DFT results

At the PBE+D3(BJ) level, a nanosheet of HgSiCSe in R3m (thickness 1 layer) shows a work function of 4.0 eV.

At the r2SCAN meta-GGA level, a (11-20) slab of WC-type MoN in P-6m2 (8.5 Å thick) shows a density of states within about 0.2 eV of the Fermi level of 0.553 states/eV per atom.

At the DFT (PBE) level, As on the Se site (As$_\text{Se}$) (2-fold site) in LiPSe$_2$ in Cc (ε$_{biaxial}$ = +2.4%, strain plane (100) in the ordered-cell basis, doping level 1/16) shows a substitution energy of 1.1 eV.

At the DFT-LDA level, TiCoNiSi$_6$ in I4mm shows a lowest optical phonon at the zone centre (negative if imaginary) of 157.4 cm⁻¹.

According to DFT (PBEsol), ordered Sr$_{0.2}$Ca$_{0.8}$ in I4/m has a lattice constant a of 8.723 Å, a lattice constant c of 5.609 Å, a density of 1.929 g/cm³, a mean distance to the nearest neighbour of 3.854 Å and a mean distance from Sr to its 12 nearest neighbours of 3.933 Å.

When Al3GaO6 (alloy, R-3c) is measured, the band gap is 7.88 eV (film, XPS energy-loss onset). According to PBEsol+D3(BJ), Al3GaO6 in R3 has a computed widest gap near the Fermi level of 4.882 eV and a computed gap between filled and empty levels of 4.882 eV.

According to r2SCAN+D3(BJ)-ATM, Cd on the Al site (Cd$_\text{Al}$) (next to 9 Al and 2 Ru) in RuCuAl$_{12}$ in Amm2 (on 1 of 48 sublattice sites) has a density of states within about 0.4 eV of the Fermi level of 0.373 states/eV per atom.

According to LAK, a neutral Au-on-Pb antisite in Au2PbP2 in Cmcm (30-atom cell) has a density of states within about 0.4 eV of the Fermi level of 0.300 states/eV per atom.

According to DFT-LDA, PaO2 in Fm-3m has a computed band gap of 0.0 eV.

According to DFT (PBEsol), a (010) slab of NaMnH$_4$ in Cmmm (13.5 Å thick) has a density of states within about 0.2 eV of the Fermi level of 0.219 states/eV per atom, a spin polarisation near the Fermi level of -71.50 % and a largest spin moment on one atom of 2.836 μB.

Experimentally, Al (Fm-3m) has a mean surface energy of 0.98 J/m² (solid-vapor surface). At the DFT-LDA level, a (001) slab of face-centered cubic Al (8.1 Å thick) (remark: doubtful: it includes the strain energy of another functional's geometry) shows a surface energy of 1.2 J/m2.

As measured, VB2 (P6/mmm) has a volume of 7.82 Å³/atom (diffraction). According to DFT (PBE), AlB2-type VB$_2$ has a volume of 8 Å³/atom.

At the DFT (PBE) level, Al2NP in P3m1 shows a lattice constant a of 3.487 Å, a lattice constant c of 5.791 Å, a density of 2.694 g/cm³, a mean distance to the nearest neighbour of 2.037 Å and a shortest distance between two atoms of 1.909 Å.

Experimentally, BaSnO3 (Pm-3m) has a longitudinal speed of sound of 6.37 km/s (at 95% of full density, at room temperature, by ultrasonic pulse-echo, on a polycrystal), a transverse speed of sound of 3333 m/s (cubic, single crystal, 298 K, flux-grown) and a Debye temperature of 497 K (single crystal, calorimetric, flux-grown, undoped). At the r2SCAN meta-GGA level, cubic BaSnO3 in Pm-3m shows a longitudinal speed of sound in a polycrystal of 6.523 km/s, a transverse speed of sound in a polycrystal of 3.836 km/s and an elastic Debye temperature of 523.9 K.

According to DFT-LDA, a nanosheet of As$_4$SO$_2$Se$_3$ (remark: doubtful: it includes the strain energy of another functional's geometry) has an energy of formation of -0.3 eV/atom.

Experimentally, BiInS3 (Pnma) has a band gap of 1.3 eV (film, 500 nm, optical absorption). According to DFT (PBEsol), a (010) slab of BiInS$_3$ in P2$_1$/m (5.8 Å thick) has a computed band gap of 1.1 eV.

At the DFT (PBEsol) level, a (010) slab of Nb$_2$Cr$_2$CN in P2$_1$/m (4.6 Å thick) (remark: doubtful) shows a surface energy of 3.3 J/m2.

At the PBE+D3(BJ) level, neutral interstitial S (S$_\text{i}$) in ordered SnPtS$_{3.5}$Se$_{0.5}$ in P3m1 (36-atom simulation cell) shows a largest shift of a host atom of 0.513 Å.

At the r2SCAN meta-GGA level, a (110) slab of Fe$_3$Co$_2$Al in P4/mmm (5.9 Å thick) shows a work function of 4.8 eV.

At the DFT (PBE) level, a (11-20) slab of hexagonal-diamond Ge (6.0 Å thick hydrogen-passivated film) shows an ionization energy of 4.9 eV.

According to MS2, B2 CoGa in Pm-3m has a computed band gap of 0.0 eV.

According to DFT (PBE), a (11-20) slab of TiMoN$_2$ in P-6m2 (5.7 Å thick) has a mean distance to the nearest neighbour of 2.047 Å, a distance between the film's outermost nuclei of 4.199 Å and a shortest distance between two atoms of 1.984 Å.

According to DFT (PBEsol), Mg$_2$Li$_3$NiIn$_2$ in P-4m2 has an energy of formation of -0.3 eV/atom.

According to PET-OMAD-S (machine-learned potential), Pb$_3$C$_2$Ge in P3m1 has a volume of 22 Å³/atom.